Calculated properties

| Formula | Space group | System | Functional | Remark | Result | measured |
|---|---|---|---|---|---|---|
| BaPdHgIn | R3m | - | r²SCAN | without LO-TO splitting | ω$_{max}$(Γ) 137 1/cm | - |
| SrMg$_{5}$P$_{4}$ | P$\bar{3}$m1 | - | PET-OMAD-S (machine-learned potential) | - | elastic constant C$_{44}$ 36.41 GPa; Poisson's ratio (Hill) 0.267; longitudinal sound speed in the polycrystalline material 6.152 km/s; transverse wave speed c$_{T}$ in a polycrystalline solid 3.470 km/s; θ$_{D}$^el 416.9 K | - |
| SnGe$_{4}$ | R3m | at 6 GPa | r²SCAN | - | lowest optical-branch frequency at the BZ center (negative for an imaginary mode) 35.35 1/cm | - |
| Ga$_{4}$PN$_{2}$Sb | Pm | - | SevenNet-0 (machine-learned potential) | doubtful: it relaxed to a cell whose proportions differ from the given one's by over 8% | mean atomic volume 17.7 Å3/atom | - |
| Cd$_{4}$S$_{3}$Se | R3m | - | r²SCAN | - | a-axis lattice constant 4.199 Å; c 41.19 Å; D$_{calc}$ 4.947 g/cm³; mean nearest-neighbour distance 2.556 Å | - |
| MnCo2Al | Fm-3m | - | HISS | doubtful | mean atomic volume 13.8 Å3/atom | - |
| KRb3Cl4F4 | Amm2 | +3.6% shear strain between [001] and [100] | HSE | - | lowest optical-branch frequency at the BZ center (negative for an imaginary mode) 48.44 1/cm | - |
| CaNiCu$_{2}$ | R3m | - | GGA-PBEsol | - | mean atomic volume 17.1 Å3/atom | - |
| ZnMoN$_{2}$ | P6$_{3}$/mmc | - | SevenNet-0 (machine-learned potential) | - | elastic constant C$_{44}$ 87.57 GPa; Poisson's ratio (Hill) 0.372; longitudinal sound speed in the polycrystalline material 7.792 km/s; transverse wave speed c$_{T}$ in a polycrystalline solid 3.521 km/s; θ$_{D}$^el 554.5 K | - |
| ZrTiGe | I4/mmm | - | HSE12s | - | theoretical band gap E$_{g}$ 0.00 eV | - |
| Ag$_{8}$Te$_{3}$Se | P1 | - | PET-OMAD-S+D3(BJ) (machine-learned potential) | - | K$_{0}$ 60 GPa | - |
| LaAlSeS | Pm | - | GGA-PBEsol | - | G$_{H}$ 40.67 GPa; Young's modulus E in the Hill approximation 100.8 GPa; highest Γ-point phonon frequency of the simulation cell 378.1 1/cm; Poisson's ratio (Hill) 0.239; longitudinal sound speed in the polycrystalline material 4.779 km/s; transverse wave speed c$_{T}$ in a polycrystalline solid 2.800 km/s | - |
| MoAs | P$\bar{6}$m2 | -1% uniaxial strain along [0001] | rSCAN | - | theoretical band gap E$_{g}$ 0.00 eV | - |
| SrCu$_{2}$Al | P6$_{3}$/mmc | - | HSE | - | mean atomic volume 21.7 Å3/atom | - |
| PdNi2Al | P4/mmm | - | PET-OMat-S (machine-learned potential) | - | G$_{H}$ 66.36 GPa; Young's modulus E in the Hill approximation 177.2 GPa; elastic constant C$_{11}$ 224.5 GPa; elastic constant C$_{12}$ 171.5 GPa; elastic constant C$_{13}$ 146.8 GPa; elastic constant C$_{33}$ 234.9 GPa | - |
| clausthalite (PbSe) | - | at 4 GPa | HSE | - | a-axis lattice constant 6.033 Å; D$_{calc}$ 8.655 g/cm³; mean nearest-neighbour distance 3.017 Å; shortest bond length from Pb to its first coordination sphere 3.017 Å; longest Pb bond length in the first coordination shell 3.017 Å; ΔV/V -6.558 % | PbSe (Fm-3m) at ambient pressure: density 8.1 g/cm³ (300 K); PbSe (rock-salt, Fm-3m) at ambient pressure: a = 6.152 Å |
| BaPdAgCd | R3m | on the lattice of BaPdAgIn | WC | - | DOS within ~0.2 eV of E$_{F}$ 0.447 states/eV per atom; mean Fermi velocity ⟨v$_{F}$⟩ 6.135 10⁵ m/s | - |
| TiNbO$_{4}$ | I$\bar{4}$m2 | +2% uniaxial strain along [001], other dimensions held | GGA-PBEsol | without LO-TO splitting | ω$_{max}$(Γ) 595 1/cm | - |
| RhPtNiAl$_{3}$ | P3m1 | -3% biaxial strain in the (0001) plane | r²SCAN | - | mean atomic volume 12.8 Å3/atom | - |
| B2 NiMn | Pm$\bar{3}$m | -1.6% uniaxial strain along [110] | HSE | - | mean atomic volume 12.9 Å3/atom | unstrained NiMn (Pm-3m): volume 13.23 Å³/atom (diffraction) |
| AgAl4 | R-3m | -2% uniaxial strain along [11-20] | HSE | - | mean atomic volume 16.4 Å3/atom | - |
| cubic Hf$_{3}$N$_{4}$ | - | -3% uniaxial strain along [110] | HSE | - | mean atomic volume 10.6 Å3/atom | unstrained Hf3N4 (I-43d): volume 10.75 Å³/atom (diffraction) |
| SrZn$_{2}$F$_{6}$ | C2/m | -2.4% biaxial strain in the (001) plane | GGA-PBEsol | - | theoretical band gap E$_{g}$ 4.48 eV | - |
| 2H-SiC | P63mc | - | G0W0+BSE | - | n$_{BSE}$(589 nm) 2.719 | refractive index 2.6686 (2H, at 500 nm) |
| CsNaCdSnS4 | I-4 | - | PET-OMAD-S (machine-learned potential) | - | mean atomic volume 28.2 Å3/atom | - |
| Ga$_{3}$Al$_{3}$P$_{4}$As$_{2}$ | Pmm2 | - | TASK | doubtful | m$_{e}$* 0.39 m0 | - |
| B19 MoRh | Pmma | +4.5% shear strain between [100] and [001] | GGA-PBEsol | - | lowest optical-branch frequency at the BZ center (negative for an imaginary mode) 110.3 1/cm | - |
| Zn2InNO2 | Cmc21 | - | GGA-PBEsol | - | E$_{form}$ -0.95 eV per atom | - |
| AgMgBi | F$\bar{4}$3m | at 3 GPa | r²SCAN | - | lowest optical-branch frequency at the BZ center (negative for an imaginary mode) 127.2 1/cm | - |
| Cd$_{3}$Zn$_{3}$Se$_{2}$Te$_{4}$ | Cm | - | GGA-PBEsol | - | theoretical band gap E$_{g}$ 0.29 eV | - |
| SnPbSi$_{4}$C$_{2}$Ge$_{4}$ | Cm | - | GAM | doubtful: it includes the strain energy of another functional's geometry | E$_{form}$ 0.44 eV per atom | - |
| SrHfO3 | C2/m | - | GGA-PBEsol | - | mean atomic volume 14.9 Å3/atom | - |